Computed values

With WC, we obtain for trigonal Bi$_3$Sb$_2$Te (space group P$\bar{3}$m1, No. 164) (remark: doubtful: it includes the strain energy of another functional's geometry) a ΔE$_f$ of -0.02 eV/atom.
Calculations on hexagonal Si$_2$V (biaxially strained by +2% in the (11$\bar{2}$0) plane, cell otherwise fixed) with HSE06 yield a calculated VBM–CBM gap of 0.00 eV. Experimentally, unstrained Si2V (P6222) has a band gap of 0 eV (a metal, no gap).
With PBEsol, we obtain for trigonal CaCu$_2$Se$_2$ (space group P$\bar{3}$m1, No. 164) (remark: doubtful) a static ε$_r$ of 15.3.
With PET-OMAD-S+D3(BJ) (machine-learned potential), we obtain for cubic antiperovskite Ca$_3$NSb (at a pressure of 4.5 GPa) an average volume per atom of 19.9 Å³/atom. When Ca3NSb (Pm-3m) at ambient pressure is measured, the volume is 22.87 Å³/atom (diffraction).
With PBEsol, we obtain for HfTi3Ga2 (space group P-3m1) an electronic DOS in a window of about ±0.2 eV centered on the Fermi energy of 1.076 states/eV per atom, an arithmetic mean of the Voigt and Reuss shear moduli of 68.82 GPa, a Young's modulus E in the Hill approximation of 175.2 GPa, a c$_{11}$ of 228.2 GPa, a c$_{12}$ of 107.5 GPa and a c$_{13}$ of 68.90 GPa.
Calculations on tetragonal IrPtRh$_2$ (space group I$\bar{4}$m2, No. 119) with LDA yield a lowest optical phonon frequency at Γ (imaginary shown as negative) of 153.8 cm^-1.
Calculations on hexagonal ordered Mg$_{0.5}$Zn$_{0.5}$O (space group P$\bar{6}$m2, No. 187) (at a pressure of 1.5 GPa) with PBEsol (remark: without LO-TO splitting) yield an ω$_{max}$(Γ) of 516 cm^-1.
Calculations on trigonal Al$_3$As$_6$BiGa$_2$ (space group P3m1, No. 156) (at the lattice parameters of InGa$_2$Al$_3$As$_6$) with GFN1-xTB (tight binding) yield a lowest optical phonon frequency at Γ (imaginary shown as negative) of -35.74 cm^-1.